{"compound": "δ-WN", "space_group": "P-6m2", "method": "rev-vdW-DF2", "theoretical band gap [eV]": 0.00}
{"compound": "W2MoS3Se3", "space_group": "#8", "system": "two-dimensional crystal, 2-layer stack", "method": "optB86b-vdW", "theoretical band gap [eV]": 1.18}
{"compound": "In2Al5GaO12", "space_group": "#1", "method": "PBE", "theoretical band gap [eV]": 2.84}
{"compound": "NbMo", "space_group": "R-3m", "method": "rSCAN", "theoretical band gap [eV]": 0.00}
{"compound": "monoclinic gallia", "system": "(1 0 0) surface plane, thickness t = 18.2 Å", "method": "HSE06@PBE", "theoretical band gap [eV]": 3.66, "observed": "bulk Ga2O3 (β, C2/m): optical gap = 4.7 eV (single crystal, (100) face, UV transmission)"}
{"compound": "ScBi2SbTe6", "space_group": "#8", "system": "two-dimensional crystal, 2-layer stack", "method": "WC", "theoretical band gap [eV]": 0.59}
{"compound": "WMoO6", "space_group": "#6", "system": "two-dimensional crystal, 2-layer stack", "method": "LDA", "theoretical band gap [eV]": 0.60}
{"compound": "α-germanium monoselenide", "system": "two-dimensional crystal, 3-layer stack", "method": "rev-vdW-DF2", "theoretical band gap [eV]": 0.90, "observed": "GeSe (Pnma): band gap = 1.26 eV (nanostructure, 4 layers, diffuse reflectance)"}